Simulation summary

We ran PBEsol on the (11-20) face of Ga2Y in P6/mmm (film 8.5 angstroms in thickness) (remark: doubtful) and found that its DOS near EF (about ±0.2 eV) is 0.771 states/eV per atom.

When the (010) surface of In2AlPAs2 in Cm (8.4 Å film) is calculated with PBE+D3(BJ), the VBM depth below vacuum is 5.20 eV.

Measurements on AuMg (Pm-3m) find a volume of 17.48 Å³/atom (diffraction). We ran PBEsol on B2 AuMg in Pm-3m and found that its volume is 17.3 Å^3/atom.

When germanium substituting for arsenic in CuPt-ordered GaAs0.5Sb0.5 in R3m (1/7 substitution) is calculated with r2SCAN, the ΔE_sub is 0.97 eV.

When a neutral tungsten monovacancy (site 2 of 2) in ordered W0.5Mo0.5Se1.75Te0.25 in P3m1 (pure-element reservoirs, 36-atom supercell) is calculated with r2SCAN+D3(BJ)-ATM, the formation energy is 5.06 eV.

When S substituting for N (site 4 of 4) in W3Mo5N8 in P-6m2 (12.5% S) is calculated with LAK, the DOS near EF (about ±0.4 eV) is 0.455 states/eV per atom.

We ran PBEsol on tin substituting for arsenic (site 2 of 3) in ordered In0.5Al0.5P0.5As0.5 in Pm (1/6 substitution) (remark: doubtful) and found that its total spin moment per cell is 0.268 μB and its maximum local spin moment is 0.064 μB.

When the (001) face of FeB-type manganese monoboride in Pnma (film 4.1 angstroms in thickness) is calculated with PBE (remark: doubtful), the magnetization M is 0.49 μB/atom.

When a sheet of molybdenum sulfide selenide in C2/m (2-layer-thick film) is calculated with PBE+D3(BJ), the energy of cleavage is 0.56 J m-2.

We ran r2SCAN on a neutral C-on-Si antisite (next to 3 C) in Si5C3 in P1 (32-atom cell, C-rich) and found that its formation energy is 2.63 eV.

When Cu7InO4 in C2/m is calculated with r2SCAN, the a-axis length is 6.343 Å, the unit-cell parameter b is 5.975 Å and the c-axis lattice parameter is 9.091 Å.

We ran PBE on ScInO3 in C2/m (remark: doubtful: it includes the strain energy of another functional's geometry) and found that its E_f is -2.48 eV per atom.